{"compound": "AlCoTi", "space_group": "P-62m", "method": "DFT (PBEsol)", "magnetic moment [μB/atom]": 0.03}
{"compound": "Cu4NiRu5", "space_group": "P3m1", "method": "DFT (PBEsol)", "magnetic moment [μB/atom]": 0.01}
{"compound": "Co3Nb", "space_group": "I4/mmm", "system": "pressure: 4.5 GPa", "measured": "Co3Nb (C15, Fd-3m) at ambient pressure: saturation moment per atom = 0.128 μB", "method": "DFT (PBEsol)", "magnetic moment [μB/atom]": 0.44}
{"compound": "F2MnS6", "space_group": "C2/m", "method": "rev-vdW-DF2", "magnetic moment [μB/atom]": 0.56}
{"compound": "CoTa3", "space_group": "Cmcm", "system": "using the Ta3Rh cell parameters", "method": "hybrid DFT (HSE06)", "magnetic moment [μB/atom]": 0.30}
{"compound": "Cu2GdO8Y3", "space_group": "Amm2", "system": "under uniaxial strain of +1% in the [010] direction", "method": "DFT (PBEsol)", "magnetic moment [μB/atom]": 0.50}
{"compound": "CoNbPb", "space_group": "P-62m", "method": "DFT (r2SCAN)", "magnetic moment [μB/atom]": 0.38}
{"compound": "CoCuNiW", "space_group": "F-43m", "method": "MGGAC", "remark": "doubtful", "magnetic moment [μB/atom]": 0.50}
{"compound": "1:2 ordered perovskite barium nickel niobate", "system": "under uniaxial strain of -0.75% in the [11-20] direction", "measured": "unstrained Ba3NiNb2O9 (P-3m1): saturation moment per atom = 0.1467 μB (polycrystal, in a saturating field, 1.4 K, high-field DC magnetization)", "method": "hybrid DFT (HSE06)", "magnetic moment [μB/atom]": 0.13}
{"compound": "ClEuF", "space_group": "P4/nmm", "method": "DFT (r2SCAN)", "magnetic moment [μB/atom]": 2.33}
{"compound": "H6VO3F3", "space_group": "R3m", "method": "AM05", "magnetic moment [μB/atom]": 0.15}
{"compound": "Eu2Au4GaGe3", "space_group": "P-4m2", "method": "MS-B86bl", "magnetic moment [μB/atom]": 1.36}